Simulation summary

Crystal	Symmetry	System	observed	Method	Remark	Result
intermetallic Nb2Ru3Sn2(11-20) slab	R3m	-	-	learned potential, on a structure that it relaxed and DFT didn't	-	adsorption energy of CO by a learned potential, on a structure that it relaxed and DFT didn't -2.26 eV
Co7PdSi16 (cobalt palladium silicide)	Fm-3m	-	-	r2SCAN meta-GGA	-	density 5.21 g/cm³; energy above competing phases 13 meV/atom; cohesive energy 5.04 eV/atom; states at Fermi level 0.30 per eV per atom
Ag2Te2S	C2/m	-	-	r²SCAN+rVV10	-	formation energy 0.01 eV/atom
Y2CuGe3 (yttrium copper germanide)	Fmmm	-	-	r2SCAN meta-GGA	-	formation energy -0.73 eV/atom
C6H14O4N4S	C2/c	-	-	HSE06 hybrid DFT	-	calculated least direct gap 6.43 eV
In2Ti5N3 (indium titanium nitride)	R-3m	-	-	DFT (PBEsol)	-	density 6.50 g/cm³; energy above competing phases 11 meV/atom; states at Fermi level 0.60 per eV per atom
KTlSbF5	Cmcm	-	-	HSE06 hybrid DFT	-	calculated least direct gap 5.02 eV
L21 Ru2TiSn	-	-	-	r2SCAN meta-GGA	-	magnetic moment 0.00 μB/atom
Rh7Sn3	C2/m	-	-	r2SCAN meta-GGA	-	density 11.55 g/cm³; energy above competing phases 29 meV/atom; cohesive energy 5.06 eV/atom; states at Fermi level 0.57 per eV per atom
Zn2SiS4	I-42m	-	-	r²SCAN+rVV10	-	density 3.36 g/cm³; energy above competing phases -2 meV/atom; cohesive energy 3.79 eV/atom
intermetallic PdTl2(211) slab	I4/mcm	-	-	r2SCAN meta-GGA	-	work function 3.79 eV
intermetallic RuPt3(104) slab	P4/nmm	slab: large	-	RPBE	-	adsorption energy of H2O by RPBE -0.30 eV; adsorption energy of NH3 by RPBE -0.83 eV; adsorption energy of H2O less that of NH3 by RPBE 0.522 eV
NdPdSb	P63/mmc	neutral Sb vacancy, Sb-rich	-	r2SCAN meta-GGA	-	formation energy 3.40 eV
La2CrO6	C2/c	-	highest zone-centre phonon 921 cm⁻¹ (powder, Raman)	HSE06 hybrid DFT	without LO-TO splitting	highest zone-center phonon 985 cm-1
CaNb2O4	Pbcm	-	-	a hybrid's calculation of manganese's light (HSE06 ΔSCF on r²SCAN+U's structure, scaled to measurement)	-	energy of Mn²⁺'s emission 1.738 eV
CsBiSiS4(10-2) slab	P21/c	-	-	r²SCAN+rVV10	-	surface energy 0.26 J/m2